Computed values

crystal & space group & system & theory & remark & result & observed \\
\hline
vacancy-ordered double perovskite Cs2SnCl6 & Fm-3m & - & TPSS & - & calculated direct band gap 3.006 eV & optical gap 4.39 eV (powder, UV-vis absorption edge) \\
In3GaSe2S2 & P3m1 & +3% biaxial strain in the (0001) plane & PBE+D3(BJ) & - & calculated direct band gap 0.400 eV & - \\
NbMoCN & C2 & ε_biax = -2% in the (001) plane & DFT (PBEsol) & - & cell volume per atom 10.2 Å3/atom & - \\
TiZrS4 & P-3m1 & -2.4% biaxial strain in the (0001) plane & PW91 & doubtful: the gap is so narrow that the bands may be crossed or inverted & calculated band gap 0.12 eV & - \\
GaAs & - & ε_biax = -2.4% in the (001) plane & Tersoff (force field) & - & strain energy E_s 11.58 meV atom⁻¹; avg. in-plane stress (+ = tension) -3.539 GPa & - \\
BaPbTi2O6 & P4mm & - & DFT (PBE) & - & lowest zone-centre optic mode frequency (negative when imaginary) 83.86 cm^-1; one-third of the trace of the high-frequency dielectric tensor 5.625; n_avg (long-wavelength limit, mean over directions) 2.372; extraordinary minus ordinary refractive index -0.145 & - \\
Mn3IrAl3Sn & P-6m2 & - & DFT (PBE) & - & E_form -0.07 eV atom⁻¹ & - \\
ordered Sr0.5Ba0.5RuO3 & Fm-3m & under 8 GPa pressure & DFT (PBE) & - & cell volume per atom 12.3 Å3/atom & - \\
chalcopyrite CuAlTe2 & - & uniaxial [110] strain of +2.4% & SevenNet-l3i5 (machine-learned potential) & - & strain energy E_s 2.878 meV atom⁻¹; uniaxial tensile stress (negative in compression) 1.375 GPa & - \\
PbBi2TiO6 & R32 & under 6 GPa pressure & DFT (r2SCAN) & - & a 5.998 Å; unit cell dimension c 14.72 Å; mass per unit volume 8.354 g/cm³; average distance from each atom to its closest neighbor 2.055 Å; mean distance d_avg of the 6 nearest atoms from the Bi site 2.329 Å & - \\
Ti2N2O & Cmc2_1 & under biaxial strain of -3% in the (100) plane, other dimensions fixed & SevenNet-0+D3(BJ) (machine-learned potential) & - & strain energy E_s 7.624 meV atom⁻¹; avg. in-plane stress (+ = tension) -2.662 GPa & - \\
HfTi2NbSi4 & Pmmm & -1.2% biaxial strain in the (001) plane & DFT (r2SCAN) & - & density of states N(E) averaged over approximately E_F ± 0.2 eV 0.537 states/eV per atom; strain energy E_s 2.473 meV atom⁻¹; avg. in-plane stress (+ = tension) -2.068 GPa & - \\
SiGe & Pmma & +2.4% uniaxial strain along [001] & GFN1-xTB (tight binding) & - & lowest zone-centre optic mode frequency (negative when imaginary) 85.78 cm^-1 & - \\
α-quartz SiO2 & P3_121 & - & MACE-MPA-0 (machine-learned potential) & - & energy difference ΔE with respect to the P41212 phase 8.87 meV atom⁻¹ & - \\
half-Heusler YNiBi & - & - & DFT-LDA & - & bulk elastic modulus 101 GPa & - \\
K2As4S7 & C2/c & - & DFT (PBEsol) & - & E_form -0.47 eV atom⁻¹ & - \\
ordered Sn0.5Ge0.5 & I-4m2 & uniaxial [110] strain of +2.4% & DFT (PBEsol) & doubtful & strain energy E_s 4.385 meV atom⁻¹ & - \\
Ag2PdBr4 & P4/mmm & - & DFT (r2SCAN) & - & calculated direct band gap 0.838 eV & - \\
AgIn2 & R3m & - & SCAN & - & density of states N(E) averaged over approximately E_F ± 0.2 eV 0.366 states/eV per atom & - \\
B2NP & P-6m2 & under 4.5 GPa pressure & DFT-LDA & - & cell volume per atom 11.4 Å3/atom & - \\
ordered Mg0.5Hg0.5I2 & P-4m2 & ε_biax = +0.75% in the (001) plane & PBE+D3(BJ) & - & lattice strain perpendicular to the (001) planes -0.981 % & - \\
In4PAsSb2 & Fmm2 & - & SevenNet-0 (machine-learned potential) & - & cell volume per atom 32.1 Å3/atom & - \\
Al2S2Se & P-3m1 & - & hybrid DFT (HSE06) & - & calculated direct band gap 1.372 eV & - \\
ZrPdSi4 & Amm2 & - & DFT (PBEsol) & - & cell volume per atom 15.3 Å3/atom & - \\
In2S3 & R-3m & with the lattice vectors of Sb2S3 & SevenNet-l3i5+D3(BJ) (machine-learned potential) & - & C44 8.04 GPa; Poisson's ratio (Voigt–Reuss–Hill average) 0.293 & - \\
MnPtAlSn & F-43m & on the lattice of MnNiAlSn & DFT (r2SCAN) & - & density of states N(E) averaged over approximately E_F ± 0.2 eV 0.448 states/eV per atom; average electron speed at the Fermi level 3.577 10⁵ m/s; degree of spin polarisation around E_F -25.80 %; highest spin magnetic moment among all atomic sites 3.781 μ_B & - \\
Y3InN4 & R-3m & - & DFT (PBEsol) & - & C33 318.2 GPa; C44 89.28 GPa; Poisson's ratio (Voigt–Reuss–Hill average) 0.253; polycrystalline longitudinal sound velocity 6.845 km s⁻¹; polycrystalline shear wave velocity 3.938 km s⁻¹; Θ_D (elastic) 542.5 K & - \\
PbSb2Te4 & - & free-standing 2D crystal & DFT (PBEsol) & - & conduction band minimum below the vacuum level 4.35 eV & - \\
Ti2CoAl & P4/mmm & - & BLYP & - & calculated band gap 0.00 eV & - \\
ZrCd2 & Fd-3m & - & DFT (PBEsol) & - & calculated band gap 0.00 eV & - \\
wurtzite AlP & - & ε_biax = -3.6% in the (11-20) plane & WC & without LO-TO splitting & top zone-centre optical mode 459 cm^-1 & - \\
Pb2TiTaO6 & P4/mmm & - & MACE-MPA-0 (machine-learned potential) & - & lowest zone-centre optic mode frequency (negative when imaginary) -36.29 cm^-1 & - \\